Simulation summary

Measurements on CuAl2 (I4/mcm) find a = 6.07, c = 4.87 Å (θ (tetragonal), precipitate in Al alloy matrix). We ran revPBE on C16 copper dialuminide and found that its lattice constant a is 6.088 Å and its lattice constant c is 4.911 Å.

Measurements on Cu3SbSe3 (Pnma) find a = 7.981, b = 10.604, c = 6.834 Å (powder, X-ray diffraction, on the paper's own axes). When bytízite (Cu3SbSe3) is calculated with HSEsol, the lattice constant a is 7.948 Å, the lattice constant b is 10.531 Å and the lattice constant c is 6.768 Å.